Calculated properties

CsLiI2 (P4/nmm) was studied in r2SCAN+D4 (remark: without LO-TO splitting), where its top zone-centre optical mode equals 325 cm-1. Within HSE06, MgSeS (Cm, #8) is found to have a volume of 22.6 Å³ per atom. Within PBEsol, MgGe4O9 (C2, #5) is found to have a calculated direct band gap of 2.879 eV. Within HSE06, K3VO4 (I-42m) (-2% biaxial strain in the (001) plane) is found to have a calculated direct band gap of 5.247 eV. Within EAM (force field), Ti3Cu (Pm-3n) is found to have a lowest optical phonon frequency at Γ (imaginary shown as negative) of 67.90 cm-1. Measurements on LaVO4 (P21/c) at ambient pressure find a highest zone-centre phonon of 882 cm⁻¹ (single crystal, polarized Raman). Within r2SCAN, tetragonal LaVO4 (I41/amd) (at 1.5 GPa) (remark: without LO-TO splitting) is found to have a top zone-centre optical mode of 893 cm-1. Within rev-vdW-DF2, LaTiPd2 (P4/mmm, #123) is found to have a mean density of states in a window of roughly ±0.2 eV centred on E_F of 0.890 states/eV per atom and a Fermi velocity averaged over the Fermi surface of 3.687 10⁵ m/s. CaY2F8 (C2/m, #12) was studied in HSE06, where its volume equals 15.8 Å³ per atom. Within LDA+U+SOC, GdScO2 (R-3m, #166) (at a pressure of 12 GPa) is found to have a magnetic moment per atom of 1.74 μB/atom. Y4AsP2Se (P2/m, #10) ((001)-plane biaxial strain: +1.5%) was studied in PBEsol (remark: without LO-TO splitting), where its top zone-centre optical mode equals 298 cm-1. YTlSTe (R3m) was studied in PBEsol, where its heat of formation equals -1.25 eV per atom. pseudobrookite-type Al2TiO5 ((100)-plane biaxial strain: -0.75%) was studied in r2SCAN, where its static k value equals 13.3. Within r2SCAN, NbCuSn (P63/mmc, #194) is found to have a volume of 16.9 Å³ per atom. MgZn3Se2STe (Cm, #8) was studied in PBEsol+D3, where its average electron effective mass equals 0.12 m_e. CuSnBi (P63mc, #186) (at a pressure of 4 GPa) was studied in HSE06 (remark: doubtful: it relaxed to a cell whose proportions differ from the given one's by over 8%), where its mean density of states in a window of roughly ±0.2 eV centred on E_F equals 0.339 states/eV per atom. MgHf3N (Pm-3m, #221) was studied in PBEsol, where its mean density of states in a window of roughly ±0.2 eV centred on E_F equals 0.502 states/eV per atom, its arithmetic mean of the Voigt and Reuss shear moduli equals 76.10 GPa, its Hill Young's modulus E_H equals 195.1 GPa, its elastic constant C11 equals 255.0 GPa, its elastic constant C12 equals 96.47 GPa and its elastic constant C44 equals 74.07 GPa. Au2GeSSe2 (Cmc21, #36) was studied in PBEsol, where its lowest optical phonon frequency at Γ (imaginary shown as negative) equals 26.88 cm-1. Within LDA, rock-salt GaTe (Fm-3m, #225) (+2.25% equibiaxial strain in (001), other strain components zero) is found to have a mean density of states in a window of roughly ±0.2 eV centred on E_F of 0.417 states/eV per atom, a Fermi velocity averaged over the Fermi surface of 10.95 10⁵ m/s, a ΔE vs. the undeformed cell of 9.889 meV/atom and a mean biaxial stress (tension positive) of 2.757 GPa. Within PBEsol, rock-salt HfC is found to have a mean density of states in a window of roughly ±0.4 eV centred on E_F of 0.145 states/eV per atom. Mn3Pt2 (P4/mmm) (-1% uniaxial strain along [100]) was studied in PBEsol (remark: not the ground state; doubtful), where its lowest optical phonon frequency at Γ (imaginary shown as negative) equals 49.92 cm-1. Within CAM-B3LYP, SnZrI5Cl (P1) (remark: doubtful: this method may have relaxed the cell to another structure than the given one) is found to have a volume of 44.8 Å³ per atom. In experiments on CaO2 (I4/mmm), the formation enthalpy is -157.5 kcal/mol. Within r2SCAN+D3(BJ)-ATM, CaO2 (C2/c, #15) is found to have a heat of formation of -2.21 eV per atom. Al3Bi2SbO6 (C2/m, #12) was studied in LDA, where its volume equals 13.1 Å³ per atom. Rh7Ga (Fm-3m) (+0.8% uniaxial strain along [001]) was studied in r2SCAN+rVV10+SOC, where its mean density of states in a window of roughly ±0.2 eV centred on E_F equals 0.988 states/eV per atom, its ΔE vs. the undeformed cell equals 0.755 meV/atom and its σ_uniaxial (tensile > 0) equals 2.151 GPa.